Calculated properties

crystal; symmetry; system; measured; functional; remark; result
rutile germanium oxide; P4_2/mnm; -; -; TPSS; -; lowest q = 0 optical phonon frequency ν_opt (minus sign if imaginary) 140.9 cm⁻¹
Ge3Si5; Cm; -1.5% uniaxial deformation along [100]; -; DFT-PBEsol; -; "harmonic mean of the directional hole effective masses 0.166 m_0; strain energy 2.400 meV per atom; uniaxial stress (tension positive) -2.449 GPa"
Ge3Sb4; Fd-3m; -; -; DFT-r2SCAN; -; ΔHf 0.35 eV atom⁻¹
Pb2GeSi5; Cmm2; +1.6% uniaxial deformation along [001]; -; SCAN; -; computed band gap 0.00 eV
AgAlTe2 (silver aluminium telluride); Amm2; at p = 2 GPa; -; rev-vdW-DF2; -; "electronic DOS in a window of about ±0.2 eV centered on the Fermi energy 0.244 states/eV per atom; average Fermi velocity 8.880 10⁵ m/s"
Pt2GeSi; Pmn2_1; biaxially strained by +2% in the (010) plane; -; PW91; -; computed band gap 0.00 eV
Al3PAs2; P3m1; using the Ga3PAs2 cell parameters; -; DFT-HSE06; -; computed band gap 2.20 eV
LaCrGe3; P6_3/mmc; biaxially strained by +1.5% in the (10-10) plane; unstrained LaCrGe3 (P63/mmc): volume 19.20 Å³/atom (295 K, diffraction); DFT-PBEsol; -; atomic volume 18.8 A^3/atom
awaruite (Ni3Fe); -; biaxially strained by +1.2% in the (001) plane; -; DFT-PBEsol; -; computed band gap 0.00 eV
TiMnGa2; Cmmm; under biaxial strain of +2.25% in the (001) plane, other dimensions fixed; -; DFT-PBEsol; -; total magnetic moment per atom 0.61 μ_B/atom
Mo2CoAl; F-43m; -; -; DFT-PBE; -; average Fermi velocity 2.106 10⁵ m/s
GaAs; P63/mmc; -; -; rev-vdW-DF2; doubtful; c 7.460 Å